tetragonal SnFCl in P4/nmm, no. 129, on the lattice of PbFCl; DFT-r2SCAN (remark: without LO-TO splitting); top zone-centre optical mode: 282 cm⁻¹
Nb3S5Te, two-dimensional (2D) nanosheet; DFT-PBEsol; electronic density of states near the Fermi level (within about 0.2 eV): 0.876 states/eV per atom
trigonal ordered Cd0.5Zn0.5S in P3m1, no. 156, -3% biaxial strain in the (0001) plane; DFT-PBE; strain perpendicular to the (0001) plane: 2.093 %
TaWCSi in C2/m, -1.2% biaxial strain in the (001) plane; DFT-PBEsol; lattice constant a: 11.00 angstrom; cell length b: 3.050 angstrom; lattice parameter c: 6.346 angstrom; crystal density: 13.28 g/cm3; average nearest-neighbour interatomic distance: 2.240 angstrom; shortest bond length from Si to its first coordination sphere: 2.449 angstrom
rhombohedral ScZnAlO4 (scandium zinc aluminum oxide) in R3m, no. 160, -3.6% biaxial strain in the (0001) plane, other dimensions held; DFT-r2SCAN; strain energy E_s: 41.95 meV/atom; average in-plane stress (tensile positive): -18.82 GPa
rhombohedral AgFe2Co3O8 (silver iron cobalt oxide) in R3m, no. 160; PBE+U; net magnetic moment μ: 0.00 μB/atom
Si2N2O in Cmc21; DFT-PBEsol; crystal density: 2.784 g/cm3; average nearest-neighbour interatomic distance: 1.667 angstrom; lattice constant a: 8.910 angstrom; cell length b: 5.516 angstrom; lattice parameter c: 4.864 angstrom; mean bond length between the Si site and its 4 nearest neighbours: 1.704 angstrom; vs experiment: density = 2.8 g/cm³ (theoretical (fully dense) density), a = 8.891, b = 5.478, c = 4.83 Å (diffraction, on the paper's own axes)
HfWN2 in P-6m2; optB88-vdW; lowest optical-branch frequency at the BZ center (negative for an imaginary mode): 95.81 cm⁻¹